Simulation summary

At the DFT (PBEsol) level, NaCl-type thulium mononitride (remark: not the ground state) shows a net magnetic moment μ of 0.94 μ_B/atom. At the DFT (PBE) level, TaV3O8 (space group Cmmm, no. 65) shows a V/N of 10.5 Å³ per atom. At the PET-MAD-S 1.6+D3(BJ) (machine-learned potential) level, Sr2TiSnO6 (space group Fm-3m) (+1% biaxial strain in the (110) plane, other dimensions held) shows a strain-induced change in total energy of 3.197 meV/atom and an avg. in-plane stress (+ = tension) of 3.977 GPa. According to DFT (PBEsol), PtPdGe2 (space group Pmc21) (+3% uniaxial strain along [001]) has a mean density of states in a window of roughly ±0.2 eV centred on EF of 0.269 states/eV per atom, a strain-induced change in total energy of 4.842 meV/atom and an applied uniaxial stress (σ > 0 for tension) of 3.313 GPa. At the DFT (PBEsol) level, a 2D form of MnFeI4 (remark: not the ground state) shows a net magnetic moment μ of 1.50 μ_B/atom. In experiments on Co (Fm-3m), the Young's modulus is 199.7 GPa (β (fcc), 298 K) and the C11 is 225 GPa (298 K). In experiments on Co (P63/mmc), the shear modulus is 80 GPa (298 K). At the r2SCAN meta-GGA level, fcc cobalt metal shows a mean density of states in a window of roughly ±0.2 eV centred on EF of 0.659 states/eV per atom, a mean carrier speed at the Fermi energy of 5.407 10⁵ m/s, a spin polarization near the Fermi level of -61.27 %, a GH of 111.2 GPa, a VRH Young's modulus of 285.1 GPa and an elastic stiffness constant C11 of 295.1 GPa. According to r2SCAN meta-GGA, KScSn2O6 (space group Amm2, no. 38) has a hole conductivity effective mass (directional harmonic mean) of 1.578 m_0. At the AM05 level, CdSn3Te4 (space group Pm-3m, no. 221) (remark: doubtful) shows a mean density of states in a window of roughly ±0.4 eV centred on EF of 0.155 states/eV per atom.